{"compound": "Cs2SH2Br4", "space_group": "I4/mmm", "method": "DD-r2SCANH", "computed VBM–CBM gap [eV]": 2.1}
{"compound": "PbZn3SSe3", "space_group": "P3m1", "system": "in the PbCd3SSe3 lattice", "method": "M05", "computed VBM–CBM gap [eV]": 2.5}
{"compound": "manganese selenide MnSe", "space_group": "P63/mmc", "method": "r2SCAN+SOC", "remark": "not the ground state", "computed VBM–CBM gap [eV]": 0.0, "experiment": "MnSe (NaCl type, Fm-3m): band gap = 2.5 eV"}
{"compound": "CSe2", "space_group": "P42/mnm", "method": "r2SCAN+D3(BJ)", "computed VBM–CBM gap [eV]": 2.5}
{"compound": "Sr2SeI2", "space_group": "R-3m", "system": "on the lattice of Sr2TeI2", "method": "DD-RSH-CAM", "computed VBM–CBM gap [eV]": 5.1}
{"compound": "Ti5Zn2", "space_group": "C2/m", "method": "PBEsol", "computed VBM–CBM gap [eV]": 0.0}
{"compound": "francium copper silver antimonide Fr3CuAg2Sb2", "space_group": "C2/m", "method": "mTASK", "computed VBM–CBM gap [eV]": 2.4}
{"compound": "gold oxide Au2O", "space_group": "Imma", "method": "HSE06", "computed VBM–CBM gap [eV]": 0.9}
{"compound": "strontium calcium oxide Sr5CaO6", "space_group": "C2/m", "system": "(010)-plane biaxial strain: -3%, cell clamped out of plane", "method": "LDA", "computed VBM–CBM gap [eV]": 3.0}
{"compound": "gallium aluminum oxide Ga3AlO6", "space_group": "Cmc21", "method": "HSE06", "computed VBM–CBM gap [eV]": 3.9, "experiment": "Al0.5Ga1.5O3 (alloy, monoclinic beta, C2/m): band gap = 5.15 eV (film, XPS energy loss onset)"}
{"compound": "HfTi2PdNi3P4", "space_group": "Pm", "method": "PBEsol", "computed VBM–CBM gap [eV]": 0.0}
{"compound": "lead bismuth oxide PbBi2O6", "space_group": "P-31m", "system": "under 7.5 GPa", "method": "HSE06@PBE", "computed VBM–CBM gap [eV]": 0.9, "experiment": "PbBi2O6 (PbSb2O6 type, P-31m) at ambient pressure: band gap = 1.92 eV"}